DFT (LDA) gives BaCd in Pm-3m, #221 a DOS within ~0.2 eV of EF of 0.708 states/eV per atom and an average electron speed at the Fermi level of 6.338 10⁵ m/s. PET-OMAD-S (machine-learned potential) gives δ-titanium hydride (under 4 GPa pressure) a V/N of 6.8 Å³/atom. In experiments on TiH2 (Fm-3m) at ambient pressure, the volume is 7.42 Å³/atom (diffraction). PBEsol+SOC predicts that hcp cadmium has a DOS within ~0.2 eV of EF of 0.228 states/eV per atom and an average electron speed at the Fermi level of 13.27 10⁵ m/s. DFT (PBEsol) predicts that aluminum arsenide (uniaxial [001] strain of +1.5%) has a calculated Eg (direct) of 1.794 eV. As measured, unstrained AlAs (zincblende, F-43m) has a smallest direct gap of 3.03 eV (300 K, excitonic gap, high impurity content, photoluminescence). DFT (r2SCAN) predicts that NaBi in P4/mmm (remark: doubtful: the k-mesh, or the interpolation on it, may be too coarse) has a DOS within ~0.2 eV of EF of 0.358 states/eV per atom. DFT (PBEsol) gives L1₂-ordered AgPt3 a density of 18.85 g cm⁻³, an average nearest-neighbor distance ⟨dNN⟩ of 2.785 Å, a unit-cell parameter a of 3.938 Å, a mean Pt–neighbor distance (12 nearest neighbors) of 2.785 Å and a mean Ag–neighbor distance (12 nearest neighbors) of 2.785 Å. When it is measured, a = 3.89 Å (L1_2). DFT (LDA) predicts that LiPdGa2 in Fm-3m (on the lattice of LiPdAl2) has a DOS within ~0.2 eV of EF of 0.204 states/eV per atom and an average electron speed at the Fermi level of 11.27 10⁵ m/s. DFT (PBEsol) gives B1 scandium monosulfide (+1% biaxial strain parallel to (111)) an intrinsic resistivity at 300 K of 30.4 μΩ-cm. In experiments on unstrained ScS (Fm-3m), the resistivity is 20 μΩ cm (300 K).